First-principles data

compound; space group; system; theory; remark; V/N [A^3/atom]; observed
Sn3Np; Pm-3m; +3% biaxial strain in the (001) plane; r2SCAN meta-GGA; -; 26.6; unstrained Sn3Np (Pm-3m): volume = 24.77 Å³/atom (diffraction)
Ni2Cu7Sn3; Imm2; -; r2SCAN meta-GGA; -; 13.6; -
Zn3Pt5; Cmmm; -1% uniaxial strain along [001]; r2SCAN meta-GGA; -; 14.5; -
OsKBr6; R-3m; at 1 GPa; GAM; -; 34.8; -
Pb2NbTiAs2; P4mm; -; r2SCAN meta-GGA; -; 21.4; -
AgAl4; R-3m; -; HISS; -; 16.4; -
Al3Co2Fe2Si; P4mm; -; PET-OMat-S (machine-learned potential); -; 11.4; -
CoV3; Pm-3n; +3% uniaxial strain along [110]; MEAM (force field); -; 13.1; -
γ′-Co3Al; -; +1.5% biaxial strain in the (001) plane; EAM (force field); -; 10.0; -
Mo2NbZrN4; P-3m1; -; r2SCAN meta-GGA; -; 10.7; -
CdBr3; C2; -; PET-OMat-S (machine-learned potential); doubtful: it relaxed to a cell whose proportions differ from the given one's by over 8%; 43.6; -
CuCo3MoTa; R3m; -; HSE06 hybrid DFT; -; 13.2; -
Sc4NiPd2Zn; R-3m; -; HISS+SOC; -; 17.7; -
CoPtNi2Cu4; I4mm; -; GGA-PBEsol; -; 11.5; -
Pt5Mo; P4/mmm; -; GGA-PBEsol; -; 15.0; -
LuOF; R-3m; -; r2SCAN meta-GGA; -; 12.4; -
Na2MgIBr3; Immm; at 1.5 GPa; GGA-PBEsol; -; 29.9; -
FeIr4Zn2Sn; P4/mmm; -; MACE-MPA-0 (machine-learned potential); doubtful: it relaxed to a cell whose proportions differ from the given one's by over 8%; 14.7; -
A15 Ta; -; -; OFR2; -; 18.2; Ta (P-421m): volume = 18.41 Å³/atom (diffraction)
GaZn2Rh; P21/m; -1% biaxial strain in the (001) plane; GGA-PBEsol; -; 13.7; -
MgCd4S3Te2; R3m; -; MACE-MPA-0+D3(BJ) (machine-learned potential); -; 28.7; -
SrSiF6; R-3; -; GGA-PBEsol; -; 15.1; -
Ga2InBN4; P-4m2; -; r2SCAN meta-GGA; -; 10.8; -
AlGaN2; P3m1; -; DFT-LDA; -; 10.6; -
CoCuAl4; C2/m; -; MACE-MPA-0 (machine-learned potential); -; 13.5; -
TiHf2Te6; C2/m; -; r2SCAN+D3(BJ); -; 30.4; -
AgK5O2Se; P4/mmm; -; r2SCAN meta-GGA; -; 28.3; -
TaIr3Ga2; P4/mmm; at 5 GPa; PET-MAD-S 1.6 (machine-learned potential); -; 14.2; -
AlInS2Se; Cmc21; -1.5% biaxial strain in the (010) plane; r2SCAN+D3(BJ); -; 22.9; -
Sn3Pd; Cmce; -; GGA-PBEsol; -; 22.3; volume = 22.60 Å³/atom (diffraction)
LaGeBi2; P4/mmm; -; DFT-LDA; -; 26.7; -
Ni3PrGe2; P6/mmm; -; GGA-PBE; -; 15.8; -